Computed values

Crystal, Symmetry, Case, Method, Result, expt.
PdNiGeSi, Pmc21, -, PET-MAD-S 1.6 (machine-learned potential), average volume per atom 14 Å3/atom, -
MgZnPI, "P3m1, #156", -, GGA-PBEsol, formation energy per atom -0.4 eV per atom, -
Mo3C2P, "R32, #155", -, GGA-PBE, average volume per atom 12 Å3/atom, -
ZrTiC2, "P-6m2, #187", -, GGA-PBE, calculated band gap 0.0 eV, -
Ag2Co2AlGaO6, "Pmm2, #25", FM state, r²SCAN, electronic density of states near the Fermi level (within about 0.4 eV) 0.062 states/eV per atom; spin polarization around the Fermi energy -62.92 %; largest local magnetic moment (spin contribution) 2.465 μ_B, -
VSn2S5Se, P3m1, -0.8% uniaxial strain along [1-100], HSEsol, largest local magnetic moment (spin contribution) 1.456 μ_B, -
ScAlN2, P4/mmm, +2% uniaxial strain along [100], rSCAN, average volume per atom 10 Å3/atom, -
GeSi2N4, Pm, -0.8% uniaxial strain along [001], GFN1-xTB (tight binding), harmonic average of the effective mass of holes over crystal directions 1.959 m0; E_strain 0.459 meV atom⁻¹; longitudinal stress in uniaxial tension (+) or compression (−) -1.542 GPa, -
HgZnBr4, -, isolated sheet, GGA-PBE, IP 6.9 eV, -
TiTaN, "Cmmm, #65", [100]–[001] shear strain: +3.6%, PW91, electronic density of states near the Fermi level (within about 0.2 eV) 0.554 states/eV per atom; E_strain 7.190 meV atom⁻¹; shear stress 4.851 GPa, -
TiO2-II, Pbcn, -2% uniaxial strain along [010], GFN1-xTB (tight binding), calculated band gap 2.0 eV, "TiO2 (Pbcn): band gap = 3.18 eV (powder, nanostructure, valence-loss EELS and UV-VIS diffuse reflectance)"
MoCr3O8, Cmmm, at 6 GPa, r²SCAN, magnetic moment per atom 0.7 μ_B/atom, -